DFT results

crystal & symmetry & system & method & result & measured \\
\hline
Cu1 In1 Se3 Sr1 & #11 & (010) slab, 6.1 Å thick & DFT-PBEsol & CBM depth below vacuum 3.57 eV & - \\
As4 Ba3 Mg2 & #12 & (010) slab, 9.1 Å thick & DFT-HSE06 & calculated E_gap 0.53 eV & - \\
Hg1 Mg1 S2 & #8 & gold incorporated on the magnesium sublattice (site 2 of 2), 1/8 substitution & DFT-PBEsol & total spin moment per cell 0.973 Bohr magnetons; highest spin moment of any atom 0.219 Bohr magnetons & - \\
Ga2 Pd1 Y1 & #63 & (010) slab, 5.0 Å thick & vdW-DF2 & DOS within ~0.2 eV of EF 0.777 states/eV per atom & - \\
C15 ZrCo2 & - & lanthanum incorporated on the zirconium sublattice, 1/8 substitution & DFT-r2SCAN & lattice parameter a 6.887 Å; average nearest-neighbor distance at the 16-coordinate dopant site 2.955 Å; relative variation of the volume per atom 2.052 % & - \\
Ag1 Cu3 & #123 & (110) slab, 9.5 Å thick & optPBE-vdW & calculated E_gap 0.00 eV & - \\
Ta2Se & P4/nmm & Au substituting for Ta (14-fold site), 1 in 16 & HSE06+D3(BJ) & DOS within ~0.4 eV of EF 0.442 states/eV per atom & - \\
YFeSi & P4/nmm & - & DFT-r2SCAN & lattice parameter a 4.041 Å; c lattice constant 6.446 Å & c = 6.8 Å (powder) \\
M-type LuTaO4 & C2/c & Pt substituting for Ta, 1 in 4 & BEEF-vdW & calculated widest DOS gap near the Fermi level EF 1.581 eV; calculated E_LUMO − E_HOMO 0.234 eV & - \\
Au1 Ni1 Pd1 Ti1 & #119 & - & DFT-r2SCAN & lattice parameter a 3.861 Å; c lattice constant 7.706 Å; mass per unit volume 11.85 g/cc; mean nearest-neighbour (NN) spacing 2.727 Å; minimum atomic pair distance r_min 2.727 Å & - \\
Ca1 Cd1 K2 Sb2 & #115 & bismuth incorporated on the cadmium sublattice, 1/4 substitution & SCAN0 & total spin moment per cell 1 Bohr magnetons; highest spin moment of any atom 0.170 Bohr magnetons & - \\
wolframite-type gallium orthotantalate & #13 & sulfur incorporated on the oxygen sublattice (next to 1 Ga and 2 Ta), x_S = 6.25% & PBEsol0 & calculated widest DOS gap near the Fermi level EF 4.170 eV; calculated E_LUMO − E_HOMO 4.170 eV & undoped GaTaO4 (P2/c): band gap = 4.61 eV (powder, diffuse reflectance) \\